Q: What does PET-OMat-S (machine-learned potential) give for Ag₉Li in No. 123 (same cell size and shape as Ag₉Cu)?
A: The lowest zone-center optical phonon frequency (negative if imaginary) is 30.74 cm⁻¹.

Q: What does N12 give for AuAlSe₂ in No. 122?
A: The theoretical band gap is 0.3 eV.

Q: What does r²SCAN give for La₂Rh₂AlSi in No. 99 (same cell size and shape as La₂Co₂AlSi)?
A: The ⟨d_NN⟩ is 2.630 angstrom and the mean bond length between the Rh site and its 4 nearest neighbours is 2.417 angstrom.

Task: estimate the PET-OMAD-S (machine-learned potential) result for ZrV₂CuN in No. 123 (remark: without LO-TO splitting).
Answer: ω_max(Γ) 755 cm⁻¹

Q: What does GGA-PBEsol give for ordered Cd₀.₄Zn₀.₆O in No. 8?
A: The lowest zone-center optical phonon frequency (negative if imaginary) is 54.23 cm⁻¹.

Task: estimate the DFT-LDA result for Pd2AuSn2 in P3m1 (at 3 GPa).
Answer: theoretical band gap 0.0 eV

Task: estimate the r²SCAN result for Tl₂Se₃ in No. 15.
Answer: D(E) averaged from about 0.2 eV below to about 0.2 eV above E_F 0.390 states/eV per atom

Task: estimate the GGA-PBEsol result for MoP in Cmcm.
Answer: volume per atom 14 Å3/atom
Measurements on MoP (P-6m2) find a volume of 14.35 Å³/atom (diffraction).

Task: estimate the r²SCAN+rVV10 result for ZnMnP in No. 129.
Answer: net magnetization 0.8 μB/atom

Task: estimate the r²SCAN result for CaMgRh₂N₂ in No. 123.
Answer: heat of formation -0.5 eV per atom

Task: estimate the MS1 result for BaPbWO₆ in No. 149.
Answer: theoretical lowest direct band-gap energy E_dir 1.540 eV

Q: What does GGA-PBEsol give for B3AlAsSb3 in R3m (on the lattice of B3AlPSb3) (remark: without LO-TO splitting)?
A: The ω_max(Γ) is 611 cm⁻¹.

Task: estimate the HISS result for Sc4Bi2AsTe in Cmmm.
Answer: theoretical band gap 0.0 eV

Task: estimate the DD-r²SCANH result for LaScCN₂O₂ in No. 156.
Answer: theoretical lowest direct band-gap energy E_dir 5.521 eV

Q: What does r²SCAN give for AlB4N5 in I-4m2 (at 7.5 GPa)?
A: The unit-cell parameter a is 2.625 angstrom, the unit-cell parameter c is 19.02 angstrom, the mass density is 3.554 g/cm³, the ⟨d_NN⟩ is 1.601 angstrom, the shortest N–neighbor distance in the first coordination shell is 1.577 angstrom and the longest N–neighbour distance in the first coordination sphere is 1.586 angstrom.

Q: What does GGA-PBEsol give for BaCuAuF₆ in No. 5?
A: The net magnetization is 0.0 μB/atom.